DFT results

Within PBEsol, YNi3 (Pm-3m, No. 221) (remark: doubtful) is found to have a spin polarization near the Fermi level of -45.18 %.

Experiment gives MnPtSb (F-43m) an ordered moment of 4.02 μB (for Mn, XMCD sum rules). Within PBEsol, MnPtSb (P-43m, No. 215) is found to have a spin polarization near the Fermi level of 3.51 %, a maximum atom-resolved spin moment of 3.780 μ_B and a relative energy vs. F-43m ordering of 225.4 meV atom⁻¹.

Within LDA, a sheet of V3SSe2Te3 (at the lattice parameters of Pt3SSe2Te3) is found to have a spin polarization near the Fermi level of 81.75 % and a maximum atom-resolved spin moment of 1.408 μ_B.

In experiments on unstrained LuVO3 (distorted perovskite, Pnma), the ordered moment is 1.18 μB (for V, 4.2 K, neutron diffraction). Within SCAN, LuVO3 (Pm-3m, No. 221) (at the lattice parameters of PrVO3) (remark: doubtful) is found to have a spin polarization near the Fermi level of 98.71 % and a maximum atom-resolved spin moment of 1.733 μ_B.

Sr2TiRuO6 (P4/mmm, No. 123) was studied in revTPSS (remark: doubtful), where its spin polarization near the Fermi level equals 21.17 % and its maximum atom-resolved spin moment equals 0.490 μ_B.

Within PBEsol, Li3Co2NiO6 (C2/m, No. 12) (+0.8% (001) biaxial strain) is found to have a spin polarization near the Fermi level of 38.54 %, a maximum atom-resolved spin moment of 0.828 μ_B, a ΔE vs. the undeformed cell of 0.743 meV atom⁻¹ and a half-trace of the in-plane stress tensor (compression negative) of 2.174 GPa.

Within r2SCAN, rutile MoO2 (P42/mnm, No. 136) (at the lattice parameters of PtO2) is found to have a spin polarization near the Fermi level of 99.98 % and a maximum atom-resolved spin moment of 1.886 μ_B.

Ba2RuSnO6 (P4/mmm, No. 123) (-1% (001) biaxial strain) was studied in PBEsol (remark: doubtful), where its spin polarization near the Fermi level equals 6.91 % and its maximum atom-resolved spin moment equals 0.137 μ_B.

Within PBE, Fe3PbSn (R-3m, No. 166) (sheared by +5.4% between the [0001] and [1-100] axes) (remark: doubtful) is found to have a spin polarization near the Fermi level of -3.68 %.

SrFe2TiO6 (R32) was studied in PBEsol (remark: not the ground state; doubtful), where its spin polarization near the Fermi level equals -54.65 %.

V3S4Se2 (P-3m1, No. 164) was studied in PBE+D3(BJ), where its spin polarization near the Fermi level equals 0.30 % and its maximum atom-resolved spin moment equals 0.407 μ_B.

Within PBEsol, Fe2CuNi (R-3m, No. 166) (remark: doubtful) is found to have a spin polarization near the Fermi level of -45.06 %.

Within r2SCAN, post-perovskite CaIrO3 (P = 12 GPa) is found to have a spin polarization near the Fermi level of -64.04 %.

Within PBE+D3(BJ), CuZnS2 (P-6m2, No. 187) is found to have a spin polarization near the Fermi level of 5.65 %.

Within PBE+U, Y2Mn2N3Cl3 (P-6m2) (remark: doubtful) is found to have a spin polarization near the Fermi level of 39.11 %.

As measured, Co2SiO4 (olivine, Pnma) has an ordered moment of 3.86 μB (single crystal, for Co, 2.5 K, Co1 site (0,0,0), total moment, single-crystal neutron diffraction). spinel Co2SiO4 was studied in PBE, where its spin polarization near the Fermi level equals -99.53 % and its maximum atom-resolved spin moment equals 2.552 μ_B.

As measured, SrRuO3 (Pnma) has a shear modulus of 60.1 GPa (sound velocities) and a Young's modulus of 161 GPa (sound velocities). cubic SrRuO3 (Pm-3m) was studied in PBEsol, where its spin polarization near the Fermi level equals 9.66 %, its arithmetic mean of the Voigt and Reuss shear moduli equals 79.75 GPa, its VRH Young's modulus equals 208.8 GPa, its elastic tensor component C11 equals 310.7 GPa, its elastic tensor component C12 equals 117.9 GPa and its elastic tensor component C44 equals 70.26 GPa.

Within PBE, MgCr4S8 (R3m, No. 160) (+3% [11-20] uniaxial strain) is found to have a spin polarization near the Fermi level of 88.92 %, a maximum atom-resolved spin moment of 2.783 μ_B, a ΔE vs. the undeformed cell of 3.834 meV atom⁻¹ and a σ (uniaxial, tension positive) of 2.096 GPa.

Within PBEsol, Mg4CePtAg2 (R-3m, No. 166) (-1.5% [11-20] uniaxial strain) is found to have a spin polarization near the Fermi level of 62.99 %, a maximum atom-resolved spin moment of 0.788 μ_B, a ΔE vs. the undeformed cell of 0.882 meV atom⁻¹ and a σ (uniaxial, tension positive) of -0.800 GPa.

Ca2TiVO6 (P4/mmm) (at 4.5 GPa) was studied in PBEsol, where its spin polarization near the Fermi level equals 33.26 %.

PbVCSn (P3m1, No. 156) was studied in PBEsol (remark: doubtful), where its spin polarization near the Fermi level equals 52.48 %.

When unstrained LiFeO2 (tetragonal, I41/amd) is measured, the ordered moment is 4.5 μB (for Fe, 77 K). Within PBE, LiFeO2 (P63mc, No. 186) (+0.75% (0001) biaxial strain) (remark: not the ground state) is found to have a spin polarization near the Fermi level of 10.51 %, a maximum atom-resolved spin moment of 3.883 μ_B, a ΔE vs. the undeformed cell of 0.661 meV atom⁻¹ and a half-trace of the in-plane stress tensor (compression negative) of 2.045 GPa.

TaCoAl2 (P4/mmm) was studied in WC (remark: doubtful), where its spin polarization near the Fermi level equals -13.73 % and its maximum atom-resolved spin moment equals 0.254 μ_B.

La2MoN2O2 (P-6m2, No. 187) was studied in PBE (remark: doubtful), where its spin polarization near the Fermi level equals -28.74 %.